* half-Heusler TiPtGe (F-43m), +2.4% biaxial strain in the (110) plane: TASK (remark: doubtful) mean electron effective mass 0.55 electron masses
* C3H3BrN2O3 (P21/m), +1% biaxial strain in the (001) plane: LDA (remark: doubtful) hole mass (harmonic mean over directions) 2.957 m_e
* CdZnSSe (R3m), +2.25% shear strain between [1-100] and [0001]: GGA-PBEsol mean electron effective mass 0.10 electron masses
* CoOF (cobalt oxyfluoride) (P41212): HSE (remark: not the ground state; doubtful) theoretical band gap 0.54 eV
* Sn3Hf3C4Ge2 (Pmm2): BEEF-vdW volume 20.1 Å³ per atom
* C12H10CuN12 (P-1), +1.5% biaxial strain in the (001) plane: LDA largest spin moment on one atom 0.549 μB
* LiCN (lithium cyanide) (Pnma), +1.2% shear strain between [001] and [010]: HSE theoretical smallest direct gap 7.402 eV, energy relative to the unstrained cell 0.013 meV/atom, shear stress 0.046 GPa
* CsCl-type uranium monobismuthide: SevenNet-l3i5 (machine-learned potential) formation energy 0.12 eV per atom [experimental value: UBi (Fm-3m): formation enthalpy -117.2 kJ/mol (298.15 K, National Bureau of Standards selected thermochemical value)]